crystal  space group  case  method  remark  result  experiment
rutile tin dioxide  P4₂/mnm, #136  (100) surface, thickness t = 9.7 Å  PBE  -  VBM depth below vacuum 8.0 eV  SnO2 (P42/mnm): ionisation energy 8.6 eV
Al₂Ga₂O₈Si  C2/m, #12  -  MACE-MPA-0+D3(BJ) (machine-learned potential)  without LO-TO splitting  highest-frequency Γ mode without LO–TO splitting 901 cm^-1  -
TiGeSi  C2/c  (010) surface, 8.3 Å film  LDA  -  average nearest-neighbor distance 2.520 angstrom; z_max − z_min of the slab's atomic positions 7.283 angstrom; shortest interatomic distance 2.502 angstrom  -
Ti2SiGe  C2/m  -  MACE-MPA-0 (machine-learned potential)  -  heat of formation -0.5 eV atom⁻¹  -
BaCuNaO₂  C2/c, #15  -  MACE-MPA-0 (machine-learned potential)  -  VRH shear modulus G 15.19 GPa; Young's modulus (Voigt–Reuss–Hill average) 41.09 GPa; Γ-point frequency of the computational cell's topmost phonon branch 582.0 cm^-1; ν (Hill average) 0.352; longitudinal wave velocity of the polycrystalline aggregate 3.750 km s⁻¹; aggregate shear-wave velocity VS 1.791 km s⁻¹  -
CdTiO₃ (cadmium titanate)  R32, #155  -  PBEsol  -  Γ-point frequency of the computational cell's topmost phonon branch 677.8 cm^-1  -
IrTe₂ (iridium ditelluride)  C2/m, #12  -  PET-OMat-S (machine-learned potential)  -  mean atomic volume 25 Å3/atom  IrTe2 (C2): volume 23.77 Å³/atom (100 K, diffraction)
ordered PbS₀.₈Se₀.₂  Immm, #71  (100) surface, thickness t = 4.3 Å  AM05  -  CBM depth below vacuum 3.0 eV  -
O₄TiW  P2₁/c, #14  (001) surface, thickness t = 9.9 Å  r2SCAN  -  CBM depth below vacuum 4.7 eV  -
PSnSr  P4/nmm, #129  -  PBEsol  -  lattice parameter along the a axis 4.323 angstrom; c lattice constant 8.895 angstrom; crystallographic density Dx 4.740 g cm⁻³; average nearest-neighbor distance 2.646 angstrom; shortest interatomic distance 2.459 angstrom  a = 4.345, c = 8.942 Å (NbCrN type)
Na2MgPb  P63/mmc  (10-10) surface, 13.4 Å film  PBE  -  average nearest-neighbor distance 3.108 angstrom; z_max − z_min of the slab's atomic positions 12.06 angstrom; shortest interatomic distance 2.916 angstrom  -
Ag₂LaMg  -  thin film exposing the (110) face, thickness: approx. 10 Å, indexing: ordered cell  RPBE  -  average DOS within approximately ±0.2 eV of the Fermi level 0.846 states/eV per atom  -
NbW  Cmme, #67  (010) surface, thickness t = 4.6 Å  PBE  -  average DOS within approximately ±0.2 eV of the Fermi level 1.202 states/eV per atom  -
wolframite indium tantalate  P2/c, #13  -  PBEsol  -  crystallographic density Dx 8.250 g cm⁻³; average nearest-neighbor distance 1.963 angstrom; lattice parameter along the a axis 4.837 angstrom; lattice constant b 5.802 angstrom; c lattice constant 5.161 angstrom; β (conventional cell) 91.27 °  a = 4.826, b = 5.775, c = 5.155 Å (wolframite, powder XRD, on the paper's own axes)
ZrTiP2Cl2  Pm  sheet, 3 layers  r2SCAN+D3(BJ)  doubtful  VBM depth below vacuum 6.7 eV  -
CoIrNi₂Si₄  P2₁/m, #11  -  PBE  -  average DOS within approximately ±0.4 eV of the Fermi level 0.349 states/eV per atom  -
ordered Sn₀.₂₅Si₀.₇₅  R3m, #160  -  PBE  -  mean atomic volume 24 Å3/atom  -
Ga3AlN4  C2/m  -  PBE  -  mean atomic volume 9 Å3/atom  -
AlNbO₄ (aluminum niobate)  Pnc2, #30  -  PBEsol  -  theoretical widest band gap in the vicinity of the Fermi level 3.142 eV; theoretical occupied-unoccupied gap 3.142 eV  -
Al₃Pt₂  P3̄m1, #164  neutral interstitial O atom (Oᵢ), biaxially strained by -0.8% in the (0001) plane, cell of 30 atoms  PBEsol  -  max. displacement of host atoms 0.226 angstrom  -
wurtzite cadmium sulfide  P6₃mc, #186  (112̄0) surface, thickness t = 10.3 Å  r2SCAN  -  VBM depth below vacuum 6.3 eV  CdS (P63mc): ionisation energy 7.21 eV
CdHgSb2S4Cl2  Pmn21  -  PBE  -  heat of formation -0.5 eV atom⁻¹  -
rutile ZnF2  P42/mnm  (110) surface, 6.8 Å film  PBE0@PBE  -  VBM depth below vacuum 10.9 eV  -
CoNiSi₄  P4/mmm, #123  In incorporated on the Si sublattice (In(Si)), (001)-oriented, in-plane biaxial strain of -1%, 1 of 16 sites doped  PET-OMat-S (machine-learned potential)  -  substitution energy 1.7 eV  -
BrCrLiP  P3m1, #156  (112̄0) surface, thickness t = 3.5 Å  PBE  doubtful: it includes the strain energy of another functional's geometry  surface energy per unit area 0.4 J m⁻²  -
As₂GaIn₄Sb₃  Cm, #8  (010) surface, thickness t = 8.9 Å  r2SCAN  -  VBM depth below vacuum 4.9 eV  -
HfPtS₂Se₂  Pm, #6  2D sheet, 1 layer thick  rev-vdW-DF2  doubtful  CBM depth below vacuum 5.4 eV  -
CHf₄N₅Nb₂  P3̄m1, #164  O incorporated on the N sublattice (O(N)) (site 3 of 3), 20% O substitution  PBE  -  average DOS within approximately ±0.4 eV of the Fermi level 0.295 states/eV per atom  -
PtSiZr  F4̄3m, #216  (110) surface, thickness t = 6.4 Å  PBE  -  theoretical Eg 0.0 eV  -
Si₂TiV  Immm, #71  (100) surface, thickness t = 6.8 Å  PBE  -  WF 4.0 eV  -
MoSeTe  R3m  -  MACE-MPA-0+D3(BJ) (machine-learned potential)  -  VRH shear modulus G 26.90 GPa; Young's modulus (Voigt–Reuss–Hill average) 69.03 GPa; elastic tensor component C11 133.2 GPa; elastic tensor component C12 33.61 GPa; elastic tensor component C13 27.88 GPa; elastic tensor component C33 63.66 GPa  -
ordered In₀.₈Al₀.₂Sb  Imm2, #44  (100) surface, thickness t = 6.9 Å  PBEsol  -  average nearest-neighbor distance 2.765 angstrom; z_max − z_min of the slab's atomic positions 5.209 angstrom; shortest interatomic distance 2.653 angstrom  -